First-principles data

[DFT (PBEsol)] tetragonal Co3Ni3Sb2 in P4mm, +0.5% [100] uniaxial strain: lattice constant c = 7.302 Å, density = 10.08 g/cm³, mean distance to the nearest neighbour = 2.573 Å, shortest distance from Co to its first shell of neighbours = 2.560 Å, longest distance from Co to its first shell of neighbours = 2.601 Å, mean transverse strain = -0.160 %
[DFT (PBE)] Yb2SO in P4/mmm: lattice constant c = 5.273 Å, density = 9.041 g/cm³, longest distance from O to its first shell of neighbours = 2.636 Å
[DFT (PBE)] t-ZrO2 (remark: doubtful): lattice constant c = 5.280 Å [experimental value: a = 3.607, c = 5.176 Å (tetragonal, powder, XRD)]
[DFT (r2SCAN)] WRuN in P4/nmm, -2.4% uniaxial strain along [100]: lattice constant c = 8.801 Å, density = 14.52 g/cm³, mean distance to the nearest neighbour = 2.292 Å, shortest distance from N to its first shell of neighbours = 2.104 Å, longest distance from N to its first shell of neighbours = 2.233 Å, mean transverse strain = 0.758 %
[DFT (PBEsol)] tetragonal HgZnSiSe2S2 in P-4, +3% equibiaxial strain in (110): lattice constant c = 11.67 Å, density = 5.137 g/cm³, mean distance to the nearest neighbour = 2.305 Å, shortest distance from Se to its first shell of neighbours = 2.299 Å, longest distance from Se to its first shell of neighbours = 2.671 Å, strain normal to the (110) plane = -1.270 %
[DFT (PBE)] trigonal Sn2SbAuS5 in P3m1 (remark: doubtful): lattice constant c = 16.15 Å
[DFT (PBE)] tetragonal Zr2GeSiO8 in I-4, +1.5% equibiaxial strain in (110): lattice constant c = 10.82 Å, density = 5.359 g/cm³, mean distance to the nearest neighbour = 1.802 Å, shortest distance from Si to its first shell of neighbours = 1.673 Å, longest distance from Si to its first shell of neighbours = 1.684 Å, strain normal to the (110) plane = -1.126 %
[DFT (PBEsol)] tetragonal Sr2ZrRuO6 in I4/m, +1.2% [100] uniaxial strain: lattice constant c = 8.057 Å, density = 5.988 g/cm³, mean distance to the nearest neighbour = 2.110 Å, shortest distance from Ru to its first shell of neighbours = 1.970 Å, longest distance from Ru to its first shell of neighbours = 1.977 Å, mean transverse strain = -0.352 %
[DFT (PBEsol)] rhombohedral ordered In1.5Ga0.5O3 in R3, -0.8% equibiaxial strain in (10-10): lattice constant c = 14.12 Å, density = 7.154 g/cm³, mean distance to the nearest neighbour = 2.042 Å, shortest distance from In to its first shell of neighbours = 2.100 Å, longest distance from In to its first shell of neighbours = 2.284 Å, strain normal to the (10-10) plane = 0.740 %
[DFT (PBEsol)] tetragonal SrPbZr2O6 in I-42m, +2% [100] uniaxial strain: lattice constant c = 8.320 Å, density = 6.811 g/cm³, mean distance to the nearest neighbour = 2.194 Å, shortest distance from O to its first shell of neighbours = 2.080 Å, longest distance from O to its first shell of neighbours = 2.105 Å, mean transverse strain = -0.513 %
[DFT (PBE)] rhombohedral RuCo3GeSi3 in R3, +1.6% [11-20] uniaxial strain: lattice constant c = 7.989 Å, density = 7.509 g/cm³, mean distance to the nearest neighbour = 2.344 Å, shortest distance from Ru to its first shell of neighbours = 2.415 Å, longest distance from Ru to its first shell of neighbours = 2.883 Å, mean transverse strain = -0.452 %
[DFT (PBEsol)] aphthitalite (K3NaS2O8), +1.2% equibiaxial strain in (10-10): lattice constant c = 7.381 Å, density = 2.675 g/cm³, mean distance to the nearest neighbour = 1.811 Å, shortest distance from Na to its first shell of neighbours = 2.343 Å, longest distance from Na to its first shell of neighbours = 2.388 Å, strain normal to the (10-10) plane = -0.711 % [experimental value: unstrained K3NaS2O8 (aphthitalite, P-3m1): density = 2.702 g/cm³ (X-ray); unstrained K3NaS2O8 (P-3m1): a = 5.68, c = 7.309 Å (diffraction)]
[DFT (r2SCAN)] tetragonal LiAuSb in P4/nmm, -1% equibiaxial strain in (100): lattice constant c = 6.095 Å, density = 8.155 g/cm³, mean distance to the nearest neighbour = 2.776 Å, shortest distance from Li to its first shell of neighbours = 2.801 Å, longest distance from Li to its first shell of neighbours = 3.300 Å, strain normal to the (100) plane = 0.864 %
[DFT (PBE)] tetragonal ordered Sc0.5Ga0.5N in P4/mmm, -0.5% equibiaxial strain in (100): lattice constant c = 4.421 Å, density = 5.538 g/cm³, mean distance to the nearest neighbour = 2.200 Å, shortest distance from N to its first shell of neighbours = 2.200 Å, longest distance from N to its first shell of neighbours = 2.210 Å, strain normal to the (100) plane = 0.238 %
[DFT (PBEsol)] rhombohedral Al2NP in R-3m, -0.75% [1-100] uniaxial strain: lattice constant c = 16.61 Å, density = 3.478 g/cm³, mean distance to the nearest neighbour = 2.197 Å, shortest distance from N to its first shell of neighbours = 2.122 Å, longest distance from N to its first shell of neighbours = 2.164 Å, mean transverse strain = 0.318 %
[PBE+D3(BJ)] AuBiAsBr in R3m, -1.6% uniaxial strain along [1-100]: lattice constant c = 20.01 Å, density = 8.635 g/cm³, mean distance to the nearest neighbour = 2.803 Å, shortest distance from Bi to its first shell of neighbours = 2.925 Å, longest distance from Bi to its first shell of neighbours = 3.309 Å, mean transverse strain = 0.705 %
[DFT (PBEsol)] tetragonal ordered W0.5Mo0.5O3 in P4cc, -1.5% equibiaxial strain in (100): lattice constant c = 7.854 Å, density = 5.944 g/cm³, mean distance to the nearest neighbour = 1.812 Å, longest distance from W to its first shell of neighbours = 1.899 Å, strain normal to the (100) plane = 0.386 %
[DFT (PBEsol)] Sn2FeNbO6 in P4/mmm, at 6 GPa (remark: doubtful): lattice constant c = 7.680 Å, mean distance to the nearest neighbour = 2.047 Å, shortest distance from Fe to its first shell of neighbours = 1.877 Å, change in volume = -3.259 %
[DFT (PBE)] rhombohedral Si7C3 in R3m, +1.5% equibiaxial strain in (0001): lattice constant c = 43.69 Å, density = 2.805 g/cm³, mean distance to the nearest neighbour = 1.993 Å, shortest distance from C to its first shell of neighbours = 1.899 Å, longest distance from C to its first shell of neighbours = 1.996 Å, strain normal to the (0001) plane = -0.908 %
[DFT (LDA)] tetragonal Cu2CdO4 in I41/amd (remark: doubtful): lattice constant c = 11.01 Å
[DFT (PBEsol)] tetragonal ordered Mg0.6Cd0.4O in I4/mmm, -1.2% equibiaxial strain in (100): lattice constant c = 21.97 Å, density = 5.699 g/cm³, mean distance to the nearest neighbour = 2.146 Å, shortest distance from Mg to its first shell of neighbours = 2.026 Å, longest distance from Mg to its first shell of neighbours = 2.240 Å, strain normal to the (100) plane = 0.943 %
[DFT (PBE)] tetragonal Y3Ti3Al2C2 in P4mm, +4.5% equibiaxial strain in (100): lattice constant c = 9.535 Å, density = 4.064 g/cm³, mean distance to the nearest neighbour = 2.380 Å, shortest distance from Y to its first shell of neighbours = 2.249 Å, longest distance from Y to its first shell of neighbours = 2.377 Å, strain normal to the (100) plane = -2.657 %
[DFT (PBEsol)] Ruddlesden-Popper Sr2SnO4 in I4/mmm, -1% biaxial strain in the (100) plane: lattice constant c = 12.43 Å, density = 5.846 g/cm³, mean distance to the nearest neighbour = 2.122 Å, shortest distance from Sn to its first shell of neighbours = 2.007 Å, longest distance from Sn to its first shell of neighbours = 2.047 Å, strain normal to the (100) plane = 0.563 % [experimental value: unstrained Sr2SnO4 (K2MgF4 type, I4/mmm): a = 4.037, c = 12.53 Å]
[DFT (PBE)] hexagonal SnO2 in P6222, P = 6 GPa (remark: doubtful): lattice constant c = 7.307 Å
[DFT (PBE)] GaAlO3 in R-3, -1.2% biaxial strain in the (10-10) plane: lattice constant c = 13.25 Å, density = 5.181 g/cm³, mean distance to the nearest neighbour = 1.886 Å, shortest distance from Al to its first shell of neighbours = 1.870 Å, longest distance from Al to its first shell of neighbours = 1.982 Å, strain normal to the (10-10) plane = 0.830 %
[DFT (PBEsol)] tetragonal NbZrCN in P4/mmm, -1% [100] uniaxial strain: lattice constant c = 4.540 Å, density = 7.703 g/cm³, mean distance to the nearest neighbour = 2.234 Å, shortest distance from Nb to its first shell of neighbours = 2.234 Å, longest distance from Nb to its first shell of neighbours = 2.270 Å, mean transverse strain = 0.265 %
[DFT (PBEsol)] tetragonal Pb2FeNbO6 in P4/mmm, +1.5% equibiaxial strain in (100) (remark: doubtful): lattice constant c = 8.025 Å, longest distance from O to its first shell of neighbours = 2.033 Å
[DFT (PBEsol)] tetragonal Pb2ZrTiO6 in P4mm, -1% equibiaxial strain in (100): lattice constant c = 4.221 Å, density = 8.073 g/cm³, mean distance to the nearest neighbour = 2.038 Å, shortest distance from Zr to its first shell of neighbours = 1.984 Å, longest distance from Zr to its first shell of neighbours = 2.237 Å, strain normal to the (100) plane = 0.694 %
[DFT (PBE)] CuCd2GaS4 in I-42m, -1.2% biaxial strain in the (100) plane: lattice constant c = 11.26 Å, density = 4.543 g/cm³, mean distance to the nearest neighbour = 2.383 Å, shortest distance from S to its first shell of neighbours = 2.328 Å, longest distance from S to its first shell of neighbours = 2.543 Å, strain normal to the (100) plane = 1.564 %
[DFT (PBEsol)] tetragonal Ba3ZrTi2O9 in P4mm, +1.2% [100] uniaxial strain: lattice constant c = 12.08 Å, density = 6.158 g/cm³, mean distance to the nearest neighbour = 2.148 Å, shortest distance from Ti to its first shell of neighbours = 1.883 Å, longest distance from Ti to its first shell of neighbours = 2.051 Å, mean transverse strain = -0.350 %
[DFT (PBE)] rhombohedral ordered Sn0.2Si0.8 in R-3m, -2.4% equibiaxial strain in (10-10): lattice constant c = 48.40 Å, density = 3.419 g/cm³, mean distance to the nearest neighbour = 2.378 Å, shortest distance from Sn to its first shell of neighbours = 2.511 Å, longest distance from Sn to its first shell of neighbours = 2.573 Å, strain normal to the (10-10) plane = 1.397 %
[DFT (r2SCAN)] trigonal Hf3TiAl2C2 in P3m1, +1.5% equibiaxial strain in (10-10): lattice constant c = 14.38 Å, density = 8.450 g/cm³, mean distance to the nearest neighbour = 2.404 Å, shortest distance from Hf to its first shell of neighbours = 2.236 Å, longest distance from Hf to its first shell of neighbours = 2.264 Å, strain normal to the (10-10) plane = -0.622 %